| formula | symmetry | case | theory | remark | result | measured |
|---|---|---|---|---|---|---|
| Y<sub>2</sub>Pt<sub>3</sub>Pd<sub>3</sub> | Pmmm | Zn<sub>Pt</sub> (site 3 of 3), substituted fraction x = 1/12 | HSE12s | - | DOS within ~0.4 eV of E<sub>F</sub> 0.281 states/eV per atom | - |
| MoCoRhCu | I-4m2 | - | HSE06 | - | polycrystalline transverse sound velocity 3.118 km/s; elastic-constant Debye temperature T<sub>D</sub> 447.6 K | - |
| Mn<sub>2</sub>GeI<sub>6</sub> | P-31m | Mn<sub>I</sub><sup>0</sup>, 27-atom supercell | LDA | not the ground state | cell spin magnetic moment 32 μB; largest single-site spin moment (m<sub>max</sub>) 4.681 μB | - |
| PdAu<sub>2</sub>Cu<sub>2</sub>Zn<sub>2</sub> | - | thin film exposing the (001) face, film thickness ~12 Å, plane indexed on the ordered lattice, Cd replacing the outermost Au atoms | r2SCAN | - | electron work function 4.02 eV | - |
| MgTbNi | Cmcm | - | vdW-DF2 | - | DOS within ~0.2 eV of E<sub>F</sub> 1.284 states/eV per atom; spin polarisation near the Fermi level -45.44 %; largest single-site spin moment (m<sub>max</sub>) 5.705 μB | - |
| InAlPSb | P3m1 | (11-20)-oriented surface, slab thickness = 8.5 Å | HSE06 | - | VBM depth below vacuum 5.34 eV | - |
| LaIrGe<sub>2</sub> | - | thin film exposing the (001) face, ~9 Å thick, outermost Ir replaced by Cu | BLYP | - | calculated VBM–CBM gap 0.00 eV | - |
| LaScNi<sub>2</sub>Sn<sub>2</sub> | P-3m1 | - | GAM | - | DOS within ~0.4 eV of E<sub>F</sub> 0.789 states/eV per atom; Voigt–Reuss–Hill shear modulus 46.57 GPa; Hill-averaged Young's modulus 115.7 GPa; C<sub>11</sub> 155.9 GPa; C<sub>12</sub> 64.71 GPa; C<sub>13</sub> 38.64 GPa | - |
| Hg<sub>2</sub>Zn<sub>2</sub>STe<sub>3</sub> | Cm | Cd<sub>Zn</sub> (next to 4 Te), substituted fraction x = 1/8 | HSE06 | doubtful: it includes the strain energy of another functional's geometry | substitution energy E<sub>sub</sub> 0.21 eV | - |
| Ba3Ca | P-6m2 | (11-20) surface, 4.2 Å film | r2SCAN | - | average nearest-neighbor distance ⟨d<sub>NN</sub>⟩ 4.241 Å; vertical distance between the film's topmost and bottommost nuclei 2.716 Å; minimum nearest-neighbour distance 4.133 Å | - |
| Ag<sub>8</sub>Sn<sub>3</sub> | C2/m | (100)-oriented surface, slab thickness = 13.6 Å | r2SCAN | - | average nearest-neighbor distance ⟨d<sub>NN</sub>⟩ 2.879 Å; vertical distance between the film's topmost and bottommost nuclei 12.53 Å; minimum nearest-neighbour distance 2.779 Å | - |
| AgSbS<sub>2</sub> | P2/c | - | HSE06 | - | calculated minimum direct energy gap 1.363 eV | AgSbS2 (miargyrite, monoclinic, Cc): band gap = 1.72 eV (powder, diffuse reflectance spectroscopy) |